DFT results

| Formula | Symmetry | Case | Method | Remark | Result | measured |
|---|---|---|---|---|---|---|
| Ba2CaAu | Pmmn | -1.6% biaxial strain in the (100) plane | DFT-PBEsol | - | average volume per atom 40.9 Å³ per atom | - |
| ordered InAs0.5SbP2.5 | I-4m2, tetragonal | on the lattice of In2AsAl2P5 | hybrid DFT (HSE06) | - | calculated electronic band gap 0.00 eV | - |
| CS2 (carbon disulphide) | P42/mnm, tetragonal | - | DFT (LDA) | - | electron effective mass 0.83 m0 | - |
| CaPb2S3 | I4/mmm, tetragonal | - | DFT-PBEsol | - | hole effective mass (harmonic mean over directions) 0.178 m0; polycrystalline shear modulus in the Voigt-Reuss-Hill approximation 33.05 GPa; E_VRH 83.80 GPa; C11 104.9 GPa; C12 57.75 GPa | - |
| ordered Mg0.2Cd0.8S0.6Te0.4 | R3m, rhombohedral | - | hybrid DFT (HSE06) | - | cell parameter a 4.329 Å; length of lattice vector c 53.32 Å; density 4.751 g cm⁻³; mean nearest-neighbour (NN) spacing 2.613 Å; minimum first-shell coordination distance d_min of S 2.539 Å; longest S bond length in the first coordination shell 2.610 Å | - |
| C14H16Cl2N2O6 | P-1, triclinic | at 1 GPa | rVV10 | - | average volume per atom 8.9 Å³ per atom | C14H16Cl2N2O6 (P-1) at ambient pressure: volume 9.91 Å³/atom (180 K, diffraction) |
| CoFe7 | Fm-3m | - | DFT-PBEsol | doubtful | net spin moment 0.39 μB/atom | - |
| ZnGa2S4 (zinc thiogallate) | P-3m1, trigonal | at 8 GPa | SevenNet-0+D3(BJ) (machine-learned potential) | - | average volume per atom 17.6 Å³ per atom | - |